{"compound": "hexagonal molybdenum phosphide", "system": "biaxially strained by +1.2% in the (0001) plane", "measured": "unstrained MoP (P-6m2): volume = 14.35 Å³/atom (diffraction)", "method": "PET-MAD-S 1.6 (machine-learned potential)", "mean atomic volume [Å3/atom]": 14.7}